KLi₆BiO₆ in R3̄m, +1.5% uniaxial strain along [1-100], other dimensions held by DFT-PBEsol => calculated lowest direct band-gap energy E_dir 1.475 eV
Ga₂ZrWO₈ in Amm2 by DFT-PBE => ρ_calc 4.021 g/cm3, mean nearest-neighbour distance 1.818 angstrom, cell length a 8.270 angstrom, lattice constant b 6.221 angstrom, unit-cell edge length c 8.710 angstrom, average of the 6 shortest interatomic distances from the Ga site 2.261 angstrom
ScInTe₂Se in P2/m by DFT-PBEsol => mean atomic volume 26.6 Å3/atom
zinc-blende gallium arsenide by DFT-PBEsol => cell length a 5.661 angstrom, ρ_calc 5.295 g/cm3, mean nearest-neighbour distance 2.451 angstrom; vs observed: a = 5.65 Å (300 K), density = 5307 kg/m³ (cubic, single crystal)
Mg2SnTiO6 in P4/mmm by DFT-PBE => average electron effective mass 0.29 m_e
Janus SnSSe in P3m1 by DFT (LDA) => mean atomic volume 23.0 Å3/atom
Li₂HSeCl in Imma by DFT-PBE => average electron effective mass 0.49 m_e
BaSrNb2O6 in Fm-3m, +1.5% biaxial strain in the (001) plane by CHGNet 0.3.0 (machine-learned potential) => mean atomic volume 14.3 Å3/atom
orthorhombic tridymite (SiO2) in C2221, +3% uniaxial strain along [010] by GLLB-SC (remark: doubtful) => hole effective mass mh* harmonically averaged over directions 5.907 m_e
alpha-ThSi2-type lanthanum disilicide by DFT-PBE => average DOS within approximately ±0.2 eV of the Fermi level 0.494 states/eV per atom
GaAlN2 in P3m1, -1% biaxial strain in the (0001) plane by DFT-PBE => calculated lowest direct band-gap energy E_dir 2.699 eV
1T-SnSe2 in P-3m1, +1.5% uniaxial strain along [1-100], other dimensions held by PBE+D3(BJ) => lowest q = 0 optical phonon frequency ν_opt (minus sign if imaginary) 122.8 cm⁻¹
SrMnIn2 in P4/nmm by DFT-PBEsol => ρ_calc 5.644 g/cm3, mean nearest-neighbour distance 2.945 angstrom, cell length a 4.332 angstrom, unit-cell edge length c 11.67 angstrom, mean first-shell distance ⟨R⟩ for the In site 3.148 angstrom
Hf₂TiVO₈ in Cm, +1.2% biaxial strain in the (001) plane by DFT-PBEsol (remark: doubtful) => strain energy 2.876 meV/atom
BiInN₂ in P4/mmm by LAK => mean atomic volume 15.4 Å3/atom
4H-ZnS in P63mc, -1.5% biaxial strain in the (0001) plane by Stillinger-Weber (force field) => strain energy 3.401 meV/atom, average in-plane stress (tensile positive) -2.050 GPa
GaLuO₃ in R3 by DFT-PBEsol (remark: doubtful) => hole effective mass mh* harmonically averaged over directions 2.797 m_e
Ga₂Se₂Te, atomically thin sheet, on the lattice of Sb2Se2Te by DFT (LDA) (remark: doubtful) => WF 5.63 eV
titanium dioxide in P4₂/nmc by DFT-HSE06 => calculated VBM–CBM gap 4.03 eV; vs observed: TiO2 (phase not stated): band gap = 3.2 eV (bulk)
MgCd2ZnTe4 in P3m1 by SevenNet-l3i5 (machine-learned potential) => mean atomic volume 34.3 Å3/atom
Bi3Sb3Se2STe6, sheet, +4.5% uniaxial strain in its plane, at right angles to a shortest lattice vector, other dimensions held by DFT-PBE => average electron effective mass 0.11 m_e
Na₄AsBr in I4/mmm, -2% biaxial strain in the (001) plane by DFT-PBE (remark: without LO-TO splitting) => highest optical phonon frequency at Γ 214 cm⁻¹
LiMnOS in P3m1 by PET-OMat-S (machine-learned potential) => lowest q = 0 optical phonon frequency ν_opt (minus sign if imaginary) -73.75 cm⁻¹
In₆P₅N in P31m by GFN1-xTB (tight binding) => B0 67 GPa
ordered In₀.₇₅Ga₀.₂₅As in P4̄3m, +0.8% uniaxial strain along [111] by DFT-PBE => cell length a 6.088 angstrom, ρ_calc 5.254 g/cm3, mean nearest-neighbour distance 2.583 angstrom, minimum first-shell coordination distance d_min of In 2.671 angstrom, longest In bond length in the first coordination shell 2.678 angstrom, average lateral strain -0.177 %
trigonal Te in P3121 by PET-OMat-S (machine-learned potential) (remark: doubtful: it relaxed to a cell whose proportions differ from the given one's by over 8%) => B0 24 GPa; vs observed: bulk modulus = 23.3 GPa (298 K)
layered Li₂MnO₃ in C2/m by DFT (LDA) => mean atomic volume 7.8 Å3/atom; vs observed: volume = 8.24 Å³/atom (diffraction)
CuAlCr₂S₆ in R3 by MACE-MPA-0 (machine-learned potential) => E_f -0.61 eV/atom
ordered Hg₀.₅Zn₀.₅Te in R3m, -1.2% biaxial strain in the (0001) plane by PET-MAD-S 1.6 (machine-learned potential) => mean atomic volume 31.4 Å3/atom
Fe3Ni5 in Pmm2 by MEAM (force field) => mean atomic volume 11.4 Å3/atom
WMo3Te8 in Imm2 by rev-vdW-DF2 (remark: doubtful) => average electron effective mass 0.48 m_e
ZrNb4VN6 in P3m1 by DFT-PBEsol => ρ_calc 7.984 g/cm3, mean nearest-neighbour distance 2.165 angstrom, cell length a 3.089 angstrom, unit-cell edge length c 15.04 angstrom, average of the 6 shortest interatomic distances from the Zr site 2.244 angstrom